DFT results

The (11-20) surface of SrAgBi (P63mc) (7.3 Å film) was studied in HSE06, where its calculated band gap equals 0.4 eV.

YAg2Al2 (No. 129) was studied in LDA, where its calculated band gap equals 0.0 eV.

Ru3CoAl4 (No. 69) was studied in r2SCAN, where its calculated band gap equals 0.0 eV.

The (10-10) surface of Mg3Rh2NiIn3 (P-62m) (19.6 Å film) was studied in HSE06, where its calculated band gap equals 0.0 eV.

HfZr2Ag (110) (No. 123) (6.7 Å thick film) was studied in HSE06, where its calculated band gap equals 0.0 eV.

Within HSE06, CsRb2Au3SbAs (No. 8) is found to have a calculated band gap of 1.6 eV.

MgHf2O5 (No. 63) was studied in HSE06, where its calculated band gap equals 6.6 eV.

Within r2SCAN, Nb3V4Sn2 (11-20) (No. 164) (9.0 Å thick film) is found to have a calculated band gap of 0.0 eV.

In2GaAlTe4 (100) (No. 5) (17.6 Å thick film) was studied in HSE06, where its calculated band gap equals 1.3 eV.

Within HISS, MgZn2O3 (110) (No. 20) (8.6 Å thick film) is found to have a calculated band gap of 3.7 eV. Experimentally, MgZn2O3 (alloy, P63mc) has a band gap of 3.99 eV (film, optical transmission).

Within v2-sregTM, La2Rh3Zn (10-10) (No. 194) (14.5 Å thick film) is found to have a calculated band gap of 0.0 eV.

A free-standing 2D crystal of Co2TeO3Cl2 (No. 11) (1-layer slab) was studied in HISS, where its calculated band gap equals 4.2 eV.

Within N12-SX, In6PSb5 (No. 25) is found to have a calculated band gap of 0.2 eV.

Within r2SCAN, BaLa4Mg (No. 123) is found to have a calculated band gap of 0.0 eV.

Within HISS, the (11-20) surface of B4PAsSb2 (R3m) (3.5 Å film) is found to have a calculated band gap of 2.3 eV.

MgCu2SiSe3Te (010) (No. 8) (16.3 Å thick film) was studied in HISS, where its calculated band gap equals 2.8 eV.

RbLi2F3 (100) (No. 71) (9.6 Å thick film) was studied in PBEsol, where its calculated band gap equals 5.9 eV.

Within PBEsol, the (100) surface of PdTl2Br2Cl4 (I4/mmm) (10.4 Å film) is found to have a calculated band gap of 0.7 eV.

Within r2SCAN, TaTiSi2 (11-20) (No. 166) (3.6 Å thick film) is found to have a calculated band gap of 0.0 eV.

Within HSE06, the (010) surface of Nb2TiC3 (C2/m) (14.0 Å film) is found to have a calculated band gap of 0.0 eV.

TiMoSi (001) (No. 62) (8.0 Å thick film) was studied in HISS, where its calculated band gap equals 0.0 eV.

Within HSE12s, the (100) surface of Na2CrO4 (I-42m) (8.3 Å film) is found to have a calculated band gap of 4.5 eV.

A (100) surface slab of YTe2 (ca. 11 Å thick) was studied in HSEsol, where its calculated band gap equals 0.0 eV.

Within r²SCAN+rVV10, La3Ni4Si2 (C2/m) is found to have a calculated band gap of 0.0 eV.

Within r2SCAN, SrPtGa3 (100) (No. 107) (10.9 Å thick film) is found to have a calculated band gap of 0.0 eV.

A (100) film of BaFeSi3 (about 8 Å thick (on the ordered crystal's own axes)) was studied in HSE06, where its calculated band gap equals 0.0 eV.

Mn2NiO8 (No. 147) was studied in r²SCAN+rVV10, where its calculated band gap equals 1.0 eV.

CeH2P2O6 (No. 164) was studied in HISS, where its calculated band gap equals 4.0 eV.

Sr2PdAg (110) (No. 225) (13.2 Å thick film) was studied in HISS, where its calculated band gap equals 0.0 eV.

WReS3Se (No. 8) was studied in HISS+SOC, where its calculated band gap equals 0.0 eV.

Within HSE06, the (110) surface of VNi2Ga (Fm-3m) (6.1 Å film) is found to have a calculated band gap of 0.0 eV.

Within HSE06, ZrNiBi (110) (No. 216) (8.8 Å thick film) is found to have a calculated band gap of 0.0 eV.